Calculated properties

Crystal; Symmetry; System; Theory; Remark; Result; lab value
indium aluminum phosphide (In₂AlP₃); P3̄m1, trigonal; (101̄0) facet, 6.5 Å thick film; CHGNet 0.3.0 (machine-learned potential); -; specific surface energy 0.11 J m-2; -
Hf-Pt-Cd compound Hf₄PtCd; C2/m, monoclinic; (100) facet, 16.9 Å thick film; PBEsol; -; density of states within about 0.2 eV of the Fermi energy 1.092 states/eV per atom; -
PdInSn; P3m1; (11-20) surface, 6.8 Å film; r²SCAN; doubtful; density of states within about 0.2 eV of the Fermi energy 0.443 states/eV per atom; -
L12 LiAu₃; -; (111) facet, 9.2 Å thick film; PBEsol; -; specific surface energy 1.01 J m-2; -
titanium cobalt silicide (TiCoSi₄); Amm2, orthorhombic; -; LDA; -; theoretical band gap 0.00 eV; -
cubic ZnS; -; -; PBE; -; average volume per atom 20.2 Å3/atom; volume 19.78 Å³/atom (diffraction)
zirconium silicide (Zr₂Si); I4/mcm, tetragonal; (101) facet, 10.3 Å thick film; PBE; -; theoretical band gap 0.00 eV; bulk Zr2Si (tetragonal, I4/mcm): band gap 0 eV (metallic, no gap)
B1 PbS; -; (001) facet, 5.9 Å thick film; HSE06@PBE; -; theoretical band gap 2.30 eV; bulk PbS (Fm-3m): band gap 0.41 eV (bulk)
Cd₂ZnSSe₂; I4̄m2, tetragonal; -; r²SCAN+D3(BJ); -; average volume per atom 25.2 Å3/atom; -
Tc; Fm-3m; -; PBE; -; average volume per atom 14.5 Å3/atom; Tc (P63/mmc): volume 14.30 Å³/atom (diffraction)
Ru; Fm3̄m, cubic; (311) facet, 9.2 Å thick film; EAM (force field); -; specific surface energy 2.95 J m-2; -
Pt-Ni-Al compound PtNi₂Al₃; Cmmm, orthorhombic; gallium replacing aluminum (GaAl) (14-fold site), 16.7% Ga-doped; SCAN; -; density of states within about 0.4 eV of the Fermi energy 0.371 states/eV per atom; -
Pt-Ni-Al compound PtNi₄Al₅; P4/mmm, tetragonal; (110) facet, 4.1 Å thick film; PBEsol; -; electron work function 4.89 eV; -
PtSeTe; P3m1, trigonal; neutral tellurium-on-selenium antisite defect (TeSe), 27-atom cell, μi = μi(pure element); PBE+D3(BJ); -; energy of formation 0.13 eV; -
magnesium indium aluminum oxide (MgInAlO₄); R3m, rhombohedral; neutral magnesium-on-aluminum antisite defect (MgAl), 28-atom cell, μi = μi(pure element); PBEsol; -; energy of formation 3.08 eV; -
BiSeCl; Pnma, orthorhombic; (001) facet, 11.7 Å thick film; LDA; -; EA 4.74 eV; -